Calculated properties

- In4As2PSb [I-4], +2% biaxial strain in the (001) plane: SG4 volume per atom 29 A^3/atom
- Al3 Pd4 [Immm]: r2SCAN+D3(BJ) volume per atom 14 A^3/atom
- Ga1 In1 S1 Se1 [Pmn21]: DFT-LDA volume per atom 22 A^3/atom
- Cu1 Y1 [P63/mmc]: DFT-LDA volume per atom 21 A^3/atom
- rutile SnO2 [P42/mnm], at 4.5 GPa: AM05 volume per atom 12 A^3/atom; vs experimental value: SnO2 (P42/mnm) at ambient pressure: volume = 11.92 Å³/atom (diffraction)
- As3 Ca4 Na4 P1 [P-43m]: DFT (PBEsol) volume per atom 27 A^3/atom
- Ag1 Ba1 Sn1 [Imm2]: PET-OMat-S (machine-learned potential) volume per atom 31 A^3/atom
- Ba1 Bi1 K1 [F-43m]: PET-MAD-S 1.6 (machine-learned potential) volume per atom 49 A^3/atom
- chalcopyrite copper aluminum ditelluride: PBEsol+D3 volume per atom 27 A^3/atom
- In2 Te1 [R-3m], external pressure of 6 GPa: MACE-MPA-0 (machine-learned potential) volume per atom 27 A^3/atom
- Ag2 Au1 Mn1 S4 [I-42m], biaxially strained by +0.5% in the (001) plane: MACE-MPA-0 (machine-learned potential) (remark: doubtful: it relaxed to a cell whose proportions differ from the given one's by over 8%) volume per atom 22 A^3/atom
- Cu1 Na2 O2 Rb1 [I4/mmm]: DFT (PBEsol) volume per atom 17 A^3/atom